Calculated properties

Co3Ag (Pmmm, No. 47), (001)-plane biaxial strain: -3%
functional: DFT-PBEsol
distance from silver to the furthest atom in its first coordination sphere: 2.803 Å
out-of-plane strain ε⊥ for the (001) orientation: 4.462 %

Sn4NF4Cl (Cm, No. 8)
functional: rVV10
direction-averaged hole mass mh (harmonic mean): 0.875 m₀

Co3Mn (Pm-3m, No. 221)
functional: DFT-PBEsol
wavenumber of the lowest-lying optical phonon at the Brillouin zone centre (negative if imaginary): 231.4 1/cm

FeCu (R-3m, No. 166)
functional: WC
magnetic moment per atom: 1.22 μB/atom
observed: FeCu (alloy, Fm-3m): saturation moment per atom = 1.162 μB (0 K, saturation magnetization)

calcium titanate (CaTiO3) (Imma, No. 74)
functional: DFT-PBE
formation energy from the elements: -3.16 eV/atom
observed: CaTiO3 (α): formation enthalpy = -1658.5 kJ/mol (298 K)

Sc6RhTe2 (P-62m, No. 189)
functional: SevenNet-l3i5 (machine-learned potential)
mean atomic volume: 22.2 Å3/atom
observed: volume = 22.00 Å³/atom (diffraction)

TiMoN2 (P-6m2, No. 187), (0001)-plane biaxial strain: -1.5%
functional: DFT-r2SCAN
lattice parameter along the a axis: 2.925 Å
cell parameter along the c axis: 10.51 Å
crystal density: 7.328 g/cm3
average nearest-neighbor distance ⟨dNN⟩: 2.120 Å
shortest Mo–neighbor distance in the first coordination shell: 2.164 Å
distance from molybdenum to the furthest atom in its first coordination sphere: 2.190 Å

MgFeO2 (P4/mmm)
functional: PET-OMat-S (machine-learned potential)
wavenumber of the lowest-lying optical phonon at the Brillouin zone centre (negative if imaginary): -247.2 1/cm

Sc4AlN5 (R-3m), +3% biaxial strain in the (0001) plane
functional: DFT-PBE
remark: doubtful: the gap is so narrow that the bands may be crossed or inverted
computed lowest direct band-gap energy E_dir: 1.338 eV

monoclinic ZrO2 (P21/c)
functional: DFT-PBEsol
electron effective mass m*: 1.41 m₀

Sb2Ti2O7 (Fd-3m, No. 227)
functional: DFT-r2SCAN
direction-averaged hole mass mh (harmonic mean): 1.502 m₀

layered LiTiO2 (R-3m, No. 166)
functional: rev-vdW-DF2
D(E) averaged from about 0.2 eV below to about 0.2 eV above EF: 0.428 states/eV per atom
mean Fermi velocity ⟨vF⟩: 3.597 10⁵ m/s

zinc blende iron mononitride, (001) biaxial strain, ε∥ = +1.5%, ε⊥ = 0
functional: DFT-r2SCAN
D(E) averaged from about 0.2 eV below to about 0.2 eV above EF: 0.564 states/eV per atom
mean Fermi velocity ⟨vF⟩: 3.986 10⁵ m/s
strain energy per atom: 7.892 meV atom⁻¹
⟨σ∥⟩ (tension positive): 8.947 GPa

ditantalum boride (Ta2B) (P-3m1, No. 164)
functional: WC
D(E) averaged from about 0.2 eV below to about 0.2 eV above EF: 0.702 states/eV per atom
mean Fermi velocity ⟨vF⟩: 4.027 10⁵ m/s

magnesium germanium nitride (MgGeN2) (P3m1, No. 156), (0001)-plane biaxial strain: +1.6%
functional: DFT-HSE06
computed energy band gap: 1.25 eV
observed: MgGeN2 (Pna21): band gap = 4.28 eV (film, optical transmittance)

zinc blende tin carbide
functional: GW (G0W0 from PBE)
computed lowest direct band-gap energy E_dir: 1.300 eV

Al5Co2MnPtAu (Pm, No. 6)
functional: PET-OMat-S (machine-learned potential)
mean atomic volume: 13.4 Å3/atom

Co3Ir (P4/mmm, No. 123)
functional: DFT-PBEsol
remark: doubtful
cell parameter along the c axis: 6.856 Å

AuSbSeTe (P3m1, No. 156)
functional: DFT-PBE
wavenumber of the lowest-lying optical phonon at the Brillouin zone centre (negative if imaginary): 29.90 1/cm

NbTaSi (Ima2, No. 46)
functional: DFT-PBEsol
formation energy from the elements: -0.62 eV/atom

NiCu5 (P4/mmm), -0.5% uniaxial strain along [100]
functional: PET-OMat-S (machine-learned potential)
mean atomic volume: 11.6 Å3/atom

β-brass (CuZn)
functional: revPBE
D(E) averaged from about 0.2 eV below to about 0.2 eV above EF: 0.251 states/eV per atom
mean Fermi velocity ⟨vF⟩: 12.81 10⁵ m/s

ZrTaC2 (P4/mmm, No. 123)
functional: SevenNet-0 (machine-learned potential)
G_VRH: 147.8 GPa
Hill-averaged Young's modulus: 380.8 GPa
elastic tensor component C11: 477.7 GPa
elastic tensor component C12: 256.2 GPa
elastic tensor component C13: 152.1 GPa
elastic tensor component C33: 624.6 GPa

HfAl (P-6m2, No. 187), +2% uniaxial deformation along [1-100], cell otherwise fixed
functional: DFT-PBEsol
D(E) averaged from about 0.2 eV below to about 0.2 eV above EF: 1.103 states/eV per atom
mean Fermi velocity ⟨vF⟩: 3.732 10⁵ m/s
strain energy per atom: 2.853 meV atom⁻¹
applied uniaxial stress (σ > 0 for tension): 2.577 GPa

NiCu (Amm2, No. 38)
functional: RPBE
remark: doubtful
D(E) averaged from about 0.4 eV below to about 0.4 eV above EF: 1.039 states/eV per atom

ZrTiV2O8 (C222, No. 21), under uniaxial strain of -1.5% in the [100] direction
functional: DFT-r2SCAN
D(E) averaged from about 0.4 eV below to about 0.4 eV above EF: 0.401 states/eV per atom
spin polarisation of the electronic states near the Fermi level: 99.50 %
max. atomic spin moment ms: 1.046 μ_B

CsW2N6 (Fd-3m)
functional: DFT-PBEsol
crystal density: 6.435 g/cm3
average nearest-neighbor distance ⟨dNN⟩: 2.129 Å
lattice parameter along the a axis: 10.65 Å
⟨d⟩ from the N site to its 2 NNs: 1.968 Å

AlB7N8 (Fmm2, No. 42)
functional: PBE+D3(BJ)
electron effective mass m*: 0.93 m₀

WMoS4 (P-6m2, No. 187), under uniaxial strain of -1% in the [11-20] direction
functional: optB88-vdW
remark: doubtful
electron effective mass m*: 0.64 m₀

Na3BiSe3 (P213, No. 198)
functional: DFT-PBEsol
computed lowest direct band-gap energy E_dir: 1.877 eV

NbWS3Te (Pmm2, No. 25)
functional: PBE+D3(BJ)
mean atomic volume: 19.6 Å3/atom

platinum(II) sulfide (PtS) (P42/mmc, No. 131)
functional: DFT-PBEsol
remark: without LO-TO splitting
highest Γ-point phonon frequency: 475 1/cm